Simulation summary

niobium(V) oxide (Pnma) by r²SCAN => energy above competing phases 37 meV/atom
alpha-tin monoxide by r²SCAN => bulk modulus 37 GPa [expt.: bulk modulus = 35 GPa (powder, energy-dispersive X-ray diffraction under pressure)]
Zr2MoC3 (P63/mmc), (10-12) surface by r²SCAN => work function 4.13 eV
monoclinic europium molybdate, neutral Mo vacancy (V_{Mo}), Mo-rich limit by r²SCAN => formation energy 8.08 eV
Cs2Rb6K6Si4Te3F24 (I-4m2) by r²SCAN => shear modulus 8 GPa, Young's modulus 20 GPa
Sr2CaF6 (P-3m1), (01-11) surface by r²SCAN+rVV10 => surface energy 0.53 J/m2
CsHg (P-1) by r²SCAN+rVV10 => volume 45.7 Å³/atom
Nd3Cu4Ge4(121) surface (Immm) by r²SCAN => surface energy 1.19 J/m2